Computed values

Ge2As2Te5 in P-3m1, biaxially strained by -1.6% in the (0001) plane | rev-vdW-DF2 | calculated smallest direct gap: 0.419 eV
PdLi2O2 in Immm | HSEsol | calculated smallest direct gap: 3.639 eV
SnSi3 in P-4m2 | r²SCAN | calculated smallest direct gap: 0.685 eV
half-Heusler CoTiSb in F-43m, +2.4% equibiaxial strain in (111), other strain components zero | SCAN | calculated smallest direct gap: 1.733 eV
ZrSiO4 in F-43m | HSE06@PBE | calculated smallest direct gap: 6.463 eV
NaPO3 in R3m | LDA | calculated smallest direct gap: 2.940 eV
HfTiPb2O6 in Pmm2, -3% equibiaxial strain in (001), other strain components zero | optB88-vdW | calculated smallest direct gap: 2.511 eV
Ga2BiAlO6 in Cm | r²SCAN | calculated smallest direct gap: 3.010 eV
ZnS in P63mc, +1.6% biaxial strain in the (11-20) plane | GGA-PBEsol | calculated smallest direct gap: 1.906 eV [experiment: unstrained ZnS (zincblende, F-43m): band gap 3.7 eV (300 K)]
Zn3MgO4 in P3m1, biaxially strained by -2.25% in the (10-10) plane | PBE0@PBE | calculated smallest direct gap: 3.565 eV [experiment: Mg0.25Zn0.75O (alloy, wurtzite, P63mc): band gap 3.8 eV (film, 300 K, optical absorption)]
Be3CdTe4 in Cm | PBE0@PBE | calculated smallest direct gap: 3.269 eV
ZrPbO3 in Pm-3m, keeping the PbTiO3 lattice | GGA-PBEsol | calculated smallest direct gap: 2.310 eV
AgSbHf2O6 in R3 | HSE | calculated smallest direct gap: 4.491 eV
Sn2GeSTe2 in P3m1 | GGA-PBEsol | calculated smallest direct gap: 0.185 eV
Al5P4As in Imm2 | HSE06@PBE | calculated smallest direct gap: 2.199 eV
OsNa2O4 in P-62m, biaxially strained by -3.6% in the (0001) plane | GGA-PBE | calculated smallest direct gap: 0.378 eV